Calculated properties

In experiments on InAs (cubic, F-43m), the electron affinity is 4.9 eV.
Task: estimate the PBE result for the (10-10) surface plane of wurtzite indium monoarsenide (7.4 Å film).
Answer: electron affinity 4.0 eV

As measured, the (10-10) surface of GaN (P63mc) has an electron affinity of 4.06 eV ((10-10) face, scanning tunnelling spectroscopy in vacuum).
Q: What does PBE give for the (10-10) surface plane of hexagonal gallium mononitride (8.3 Å film)?
A: The electron affinity is 4.0 eV.

Q: What does PBE+D3(BJ) give for the (0 1 0) surface plane of orthorhombic SnSiO4 [Cmmm] (9.8 Å film)?
A: The electron affinity is 5.7 eV.

Q: What does r2SCAN+D3(BJ) give for an ultrathin sheet of rhombohedral In2SeS [R3m] (1 layer) (remark: doubtful)?
A: The electron affinity is 4.3 eV.

Task: estimate the revPBE+D3(BJ) result for the (100) surface of La2GaAlO6 [I4/m] (8.1 Å film).
Answer: electron affinity 2.7 eV

Task: estimate the optB86b-vdW result for an ultrathin sheet of monoclinic Hf2PS2Cl [Pm] (1 layer) (remark: doubtful).
Answer: electron affinity 5.3 eV

Q: What does LDA give for an ultrathin sheet of monoclinic In3GaTe2Se2 [Cm] (1 layer) (remark: doubtful)?
A: The electron affinity is 4.5 eV.

Q: What does PBE+D3(BJ) give for the (11-20) surface plane of trigonal PbSiC2 [P3m1] (6.8 Å film)?
A: The electron affinity is 4.5 eV.

Task: estimate the PBE+D3(BJ) result for an ultrathin sheet of monoclinic SnPtS2Se2 [Pm] (1 layer) (remark: doubtful).
Answer: electron affinity 4.5 eV

Q: What does optB88-vdW give for an ultrathin sheet of HfSn3S8?
A: The electron affinity is 6.1 eV.

Q: What does PBE+D3(BJ) give for an ultrathin sheet of orthorhombic LiBiCl2Br2 [Cmmm] (2 layers)?
A: The electron affinity is 4.0 eV.

Q: What does r2SCAN give for an ultrathin sheet of hexagonal BP (boron monophosphide) [P63/mmc] (3 layers)?
A: The electron affinity is 5.0 eV.

Q: What does PBE give for the (11-20) surface of In2CS [R3m] (5.8 Å film)?
A: The electron affinity is 4.4 eV.

Q: What does PBEsol+D3(BJ) give for the (100) surface of InAl2Sb3 [Imm2] (8.9 Å film)?
A: The electron affinity is 3.8 eV.

Q: What does r2SCAN give for the (0 0 1) surface plane of diamond cubic elemental silicon [Fd-3m] (9.5 Å film, hydrogen-capped)?
A: The electron affinity is 3.7 eV.

Task: estimate the HSE06@PBE result for the (110) surface of antifluorite Li2Te [Fm-3m] (11.5 Å film).
Answer: electron affinity 2.2 eV